DFT results

According to PBEsol, TiPt6Ge6 (space group P6/mmm) has a density of states within about 0.4 eV of the Fermi energy of 0.667 states/eV per atom, a spin polarisation in the vicinity of the Fermi level of 11.88 % and a largest atomic spin magnetic moment of 0.647 Bohr magnetons.
When Ce3Te4 (I-43d) is measured, the ordered moment is 0.66 μB (for Ce, 1.5 K, neutron powder diffraction). According to vdW-DF2, Ce3Te4 (space group I-43d) has a density of states within about 0.4 eV of the Fermi energy of 2.153 states/eV per atom, a spin polarisation in the vicinity of the Fermi level of 83.18 % and a largest atomic spin magnetic moment of 1.170 Bohr magnetons.
According to LDA, MgGa2Se4 (space group R3m) has a density of states within about 0.4 eV of the Fermi energy of 0.324 states/eV per atom.
According to PBEsol, In8Sb2AsP3 (space group Pm) has a density of states within about 0.4 eV of the Fermi energy of 0.354 states/eV per atom, a Voigt–Reuss–Hill shear modulus of 26.01 GPa, a modulus of elasticity (Hill average) of 68.17 GPa, a Poisson's ratio from the Hill-averaged bulk and shear moduli of 0.310, a polycrystalline longitudinal sound velocity of 3.779 km/s and a S-wave velocity of the polycrystalline material of 1.982 km/s.
At the r2SCAN level, NpNi2Ge2 (space group P4/mmm) shows a density of states within about 0.4 eV of the Fermi energy of 1.100 states/eV per atom and a largest atomic spin magnetic moment of 3.583 Bohr magnetons.
According to LDA, Nb3VAu2 (space group Pm) has a density of states within about 0.4 eV of the Fermi energy of 0.741 states/eV per atom.
According to r2SCAN, YbNi2O4 (space group C2/m) has a density of states within about 0.4 eV of the Fermi energy of 0.698 states/eV per atom.
At the r2SCAN level, Ag2Sb2MnS6 (space group C2/m) shows a density of states within about 0.4 eV of the Fermi energy of 0.362 states/eV per atom, a spin polarisation in the vicinity of the Fermi level of 29.43 %, a Voigt–Reuss–Hill shear modulus of 23.11 GPa, a modulus of elasticity (Hill average) of 60.95 GPa, a largest atomic spin magnetic moment of 4.340 Bohr magnetons and a Poisson's ratio from the Hill-averaged bulk and shear moduli of 0.319.
According to r2SCAN+D3(BJ), TiSn3SSe7 (space group Pm) (-0.8% biaxial strain in the (001) plane) has a density of states within about 0.4 eV of the Fermi energy of 0.287 states/eV per atom, a strain energy of 1.248 meV/atom and an average in-plane stress (tensile positive) of -0.956 GPa.
According to PBEsol, TaCoIr (space group Pmm2) has a density of states within about 0.4 eV of the Fermi energy of 0.612 states/eV per atom and an energy difference ΔE with respect to the Pmmm ordered configuration of 10.49 meV/atom.
At the PBEsol level, FeCo15Ni4 (space group P4/mmm) (at 7.5 GPa) shows a density of states within about 0.4 eV of the Fermi energy of 1.114 states/eV per atom, a spin polarisation in the vicinity of the Fermi level of -53.57 % and a largest atomic spin magnetic moment of 2.387 Bohr magnetons.
At the LDA+U+SOC level, Ag2CrO2 (space group P-3m1) (spins up-up-down) shows a density of states within about 0.4 eV of the Fermi energy of 0.450 states/eV per atom, a largest atomic spin magnetic moment of 2.726 Bohr magnetons and a largest magnitude of the atomic orbital moment μL of 0.058 Bohr magnetons.